Computed values

compound  symmetry  system  theory  remark  result  experiment
Hf2Ni2Ga  -  (101) film, about 12 Å thick (on the ordered crystal's own axes), with Fe for the outermost Ni  HSE06  -  DOS near E_F (about ±0.2 eV) 0.464 states/eV per atom; DOS spin polarization near E_F 1.43 %; maximum spin magnetic moment on a single atom 2.786 Bohr magnetons  -
Ti₃SiCN  P3̄m1  neutral N vacancy defect, supercell of 48 atoms  HSE06  -  DOS near E_F (about ±0.4 eV) 0.276 states/eV per atom  -
Sr₂In₃Bi₂  C2/m  (110) slab, film thickness 9.5 Å  PBEsol  -  surface formation energy 0.44 J m-2  -
Co₅Ni₃Ag₂  P3m1  -  PBEsol+DMFT  -  maximum dynamically screened moment of a d shell in the paramagnetic state 1.451 Bohr magnetons; largest instantaneous d-shell magnetic moment 1.819 Bohr magnetons  -
Fe₄TiSi₃  P4/mmm  Si-site N (site 3 of 3), sublattice concentration 1/12  HSE06  -  calculated largest E_g near the Fermi energy 0.653 eV; calculated energy gap between occupied and unoccupied states 0.000 eV  -
LuAgTe₂  P3̄m1  (112̄0) slab, film thickness 10.6 Å  r²SCAN  -  surface formation energy 0.56 J m-2  -
Y₃CuGa₂Al₃  P6̄2m  (101̄0) slab, film thickness 12.0 Å  HSE06  -  work function Φ 3.33 eV  -
Ca₂AgGa₃Al₄  C222  -  r²SCAN  -  cell length a 5.996 Å; lattice parameter b 5.998 Å; c lattice constant 11.10 Å  -
MnRh2Pd6  C2/m  -  r²SCAN  not the ground state  DOS near E_F (about ±0.4 eV) 1.170 states/eV per atom; DOS spin polarization near E_F -2.76 %; maximum spin magnetic moment on a single atom 4.166 Bohr magnetons  -
imiterite (Ag2HgS2)  P21/c  -  HSE06  -  cell length a 4.123 Å; lattice parameter b 7.984 Å; c lattice constant 6.774 Å; volumetric mass density 7.578 g cm⁻³; ⟨d_NN⟩ 2.438 Å; angle between the a and c axes of the conventional cell 109.2 deg  a = 4.039, b = 8.005, c = 6.581 Å (diffraction, on the paper's own axes), density = 7.846 g/cm³ (imiterite, calculated from cell, X-ray)
Y₃NiLiCuAl₃  P6̄2c  -  PET-OMat-S (machine-learned potential)  -  G_H 30.44 GPa; Hill Young's modulus E_H 79.56 GPa; highest zone-center phonon frequency of the computed cell 400.9 cm⁻¹; mixing enthalpy with respect to P6̄2m Y₃NiCu₂Al₃ and P6̄2m Y₃NiLi₂Al₃ 3.395 meV per atom; isotropic Poisson ratio (VRH) 0.307; longitudinal sound speed in the polycrystalline material 4.908 km s⁻¹  -
WZ InAs  -  In-site Cu, sublattice concentration 1/18  HSE06  doubtful: it includes the strain energy of another functional's geometry  substitution energy E_sub 2.26 eV  -
AuAg₃  Pnma  Au-site Ga, sublattice concentration 1/8  r²SCAN+SOC  -  DOS near E_F (about ±0.4 eV) 0.261 states/eV per atom  -
HfFeRhAl  -  film with its surfaces parallel to the (110) planes, approximately 9 Å thick, with Tl on the outermost Al sites  HSE12  doubtful  work function Φ 4.13 eV  -
RbLi2F3  I4/mmm  (100) surface, 3.9 Å film  HSE06  -  surface formation energy 0.36 J m-2  -
NbSeSI₂  P1̄  -  r²SCAN+D3(BJ)  -  ΔH_f -0.89 eV/atom  -
Cu₂HgGeTe₂S₂  Fmm2  -  WC  -  volume 24.0 Å³ per atom  -
Ge2Si  P2/m  -  PET-MAD-S 1.6 (machine-learned potential)  -  ΔH_f 0.00 eV/atom  -
HfS2Cl2  C2/m  -  r²SCAN+D3(BJ)  -  ΔH_f -1.67 eV/atom  -
ScHfCuGa  F4̄3m  (110) slab, film thickness 9.2 Å  PBEsol  -  DOS near E_F (about ±0.2 eV) 0.920 states/eV per atom; maximum spin magnetic moment on a single atom 0.000 Bohr magnetons  -
ordered Ga₀.₈In₀.₂As₀.₂P₀.₈  C2  -  MACE-MPA-0 (machine-learned potential)  -  volume 22.6 Å³ per atom  -
Zr₂TaWC₄  P2/m  Ta-site Mo, sublattice concentration 1/4  r²SCAN  -  DOS near E_F (about ±0.4 eV) 0.295 states/eV per atom  -
CsRh2As2  I4/mmm  (101) surface, 7.7 Å film  SCAN+rVV10  -  DOS near E_F (about ±0.2 eV) 0.700 states/eV per atom  -
Cd₂SnO₄  Pbam  Sn-site Zn, sublattice concentration 1/4  r²SCAN  -  cell length a 5.574 Å; lattice parameter b 9.850 Å; c lattice constant 3.185 Å; mean distance between the dopant and its 6 nearest neighbours 2.064 Å; change in cell volume per atom -1.534 %  -